First-principles data

3C-SiC in F-43m, +2% biaxial strain in the (110) plane by PBEsol => calculated minimum direct band gap 4.155 eV; vs experiment: unstrained SiC (3C, F-43m): smallest direct gap 6.0 eV (298 K)
CsCl-type RbCl by PBEsol0 => calculated minimum direct band gap 7.162 eV; vs experiment: RbCl (NaCl type, Fm-3m): band gap 8.2 eV
GaP, at the lattice parameters of AlP by HSE06@PBE => calculated minimum direct band gap 2.629 eV; vs experiment: unstrained GaP (zincblende, F-43m): smallest direct gap 2.8 eV (Γ15v to Γ1c)
β-cristobalite SiO2 in I-42d, #122, (001)-plane biaxial strain: +2.25% by HSE06@PBE => calculated minimum direct band gap 7.582 eV; vs experiment: unstrained SiO2 (P42/mnm): optical gap 8.75 eV (single crystal, 290 K, optical absorption threshold)
ilmenite-type KSbO3 by HSE06@PBE => calculated minimum direct band gap 4.719 eV
ScInAlN3 in P3m1 by HSEsol => calculated minimum direct band gap 3.500 eV
delafossite AgInO2 in R-3m, at 10 GPa by HSE06@PBE => calculated minimum direct band gap 2.772 eV; vs experiment: AgInO2 (3-layer polytype, R-3m) at ambient pressure: smallest direct gap 3.0 eV (powder, diffuse reflectance)
wurtzite CdTe in P63mc by WC => calculated minimum direct band gap 0.656 eV; vs experiment: CdTe (P63mc): band gap 1.47 eV (film, UV-Vis absorption)
wurtzite AlN in P63mc, +4.5% biaxial strain in the (0001) plane by HSE06@PBE => calculated minimum direct band gap 4.573 eV; vs experiment: unstrained AlN (2H, P63mc): band gap 6.2 eV (direct)
hexagonal La2O3 in P-3m1, +1% uniaxial strain along [11-20] by GW (G0W0@PBE) => calculated minimum direct band gap 5.487 eV; vs experiment: La2O3 (C-form, Ia-3): optical gap 5.6 eV (film, onset of strong absorption, UV absorption edge)
Hf2N2S in P-3m1, #164, under 9 GPa pressure by WC => calculated minimum direct band gap 1.907 eV
α-GeTe in R3m, at 1.5 GPa by B3LYP => calculated minimum direct band gap 1.062 eV
YAlN2 in P3m1, #156, (0001)-plane biaxial strain: -1.5% by PBEsol+SOC => calculated minimum direct band gap 2.664 eV
hexagonal diamond Si, (0001)-plane biaxial strain: +1% by GW (G0W0@PBE) => calculated minimum direct band gap 1.455 eV; vs experiment: unstrained Si (phase not stated): smallest direct gap 3.4 eV (4.2 K, at the Γ point)
HfSiO4 in I41/amd, at 3 GPa by HSE06@PBE => calculated minimum direct band gap 7.913 eV
hexagonal Na3P in P63/mmc, +2% biaxial strain in the (0001) plane, other dimensions held by HSE06@PBE => calculated minimum direct band gap 1.050 eV